olivine-type Cd2GeO4 (Pnma): theory against experiment

### Band gap
| source | value | notes |
|---|---|---|
| rev-vdW-DF2 | 1.09 eV | calculated |
| DFT-PBE | 1.10 eV | calculated |
| rVV10 | 0.85 eV | calculated |
| RPBE | 1.15 eV | calculated |
| DFT-r2SCAN | 1.75 eV | calculated |
| DFT-HSE06 | 2.81 eV | calculated |
| vdW-DF-cx | 1.15 eV | calculated |
| r2SCAN+D3 | 1.78 eV | calculated |
| vdW-DF2 | 0.84 eV | calculated |
| QSGW, on the r2SCAN structure | 4.71 eV | calculated |
| vdW-DF3-opt2 | 1.08 eV | calculated |
| PBE+D3 | 1.15 eV | calculated |
| DFT-PBEsol | 1.10 eV | calculated |
| r2SCAN+rVV10 | 1.72 eV | calculated |
| lab | 3.15 eV | optical gap, taken as an indirect transition, at an unstated temperature, from photoelectrolysis spectra |

### Density
| source | value | notes |
|---|---|---|
| r2SCAN+rVV10 | 6.31 g/cm³ | calculated |
| DFT-HSE06 | 6.21 g/cm³ | calculated |
| HSEsol | 6.41 g/cm³ | calculated |
| DFT-r2SCAN | 6.24 g/cm³ | calculated |
| lab | 6.4 g/cm³ | olivine, direct density measurement |

### Volume
| source | value | notes |
|---|---|---|
| r2SCAN0 | 13.49 Å³/atom | calculated |
| DFT (LDA) | 13.17 Å³/atom | calculated |
| PBE0 | 13.79 Å³/atom | calculated |
| DFT-HSE06 | 13.81 Å³/atom | calculated |
| DFT-PBEsol | 13.66 Å³/atom | calculated |
| SCAN | 13.71 Å³/atom | calculated |
| rev-vdW-DF2 | 13.95 Å³/atom | calculated |
| vdW-DF2 | 15.07 Å³/atom | calculated |
| DFT-PBE | 14.32 Å³/atom | calculated |
| revPBE | 14.73 Å³/atom | calculated |
| MS2 | 13.74 Å³/atom | calculated |
| r2SCAN+D4 | 13.62 Å³/atom | calculated |
| DFT-r2SCAN | 13.75 Å³/atom | calculated |
| PBE+D3 | 13.99 Å³/atom | calculated |
| lab | 13.54 Å³/atom | diffraction |